First-principles data

crystal; symmetry; case; method; mean atomic volume [Å³ per atom]; expt.
orthorhombic MnCoSi; Pnma; +1% uniaxial strain along [010]; MACE-MPA-0 (machine-learned potential); 12.0; unstrained MnCoSi (Pnma): volume 12.34 Å³/atom (diffraction)
Pd4AgGa; Cmmm; -; PBEsol; 14.7; -
V2O5; Pnma; -; PBEsol; 13.0; V2O5 (Pmmn): volume 12.91 Å³/atom (diffraction)
BiNaS2; I41/amd; +1% [110] uniaxial strain; MACE-MPA-0 (machine-learned potential); 24.1; -
Co6VGe; P4/mmm; -0.5% biaxial strain parallel to (001); PBEsol; 10.7; -
Al2Fe7; P-3m1; pressure: 2.5 GPa; PBEsol; 11.2; -
Fe2MoVAs4; Pm; -; r2SCAN; 15.3; -
VNi2AgS4; P-42m; -; r2SCAN; 20.6; -
Pd6Fe5Ge; Immm; -; PBEsol; 13.4; -
ZnS; P42/mnm; -; Stillinger-Weber (force field); 22.1; ZnS (4-layer polytype, P63mc): volume 19.81 Å³/atom (diffraction)
CaPtP; Pmc21; -; HSE06; 19.7; -
AgGe2P3; Imm2; -; r2SCAN; 20.9; -